Computed values

* Nb7Mo2Pd [R-3m]: rev-vdW-DF2 magnetic moment 0.00 μB per atom
* Mg₂CdAs₂ [#164]: HSE06 hybrid DFT magnetic moment 0.00 μB per atom
* LuYCo₄ [#216]: PBEsol, at 300 K with vibrations mean atomic volume at T = 300 K from the PBEsol functional with lattice vibrations 14.48 Å³/atom
* Zr₃N₂ [#70]: PBEsol, at 300 K with vibrations mean atomic volume at T = 300 K from the PBEsol functional with lattice vibrations 14.38 Å³/atom
* orthorhombic silicon disulfide: r2SCAN meta-GGA average volume per atom 26.6 Å³/atom [expt.: volume 24.65 Å³/atom (diffraction)]
* Li₂Mg₅Ge₂Te₈ [#164]: G0W0 with the Wannier-Mott model (from r²SCAN) G0W0-BSE energy of the first direct exciton 1.86 eV
* ZnAlPS [R3m]: r2SCAN meta-GGA mass density 3.22 g/cc, decomposition energy (negative if stable) -6 meV atom⁻¹, cohesive energy 3.72 eV atom⁻¹
* sulphur dioxide [#41]: rev-vdW-DF2 magnetic moment 0.00 μB per atom
* NaGeSbTe3 [P3m1]: HSE06 hybrid DFT calculated electronic band gap 1.15 eV
* strontium squarate [#119]: r2SCAN meta-GGA average volume per atom 13.8 Å³/atom
* Ca2CuZn [Pmma]: r²SCAN+rVV10 average volume per atom 24.4 Å³/atom
* silver zinc phosphate [#82]: DFT (PBEsol) magnetic moment 0.00 μB per atom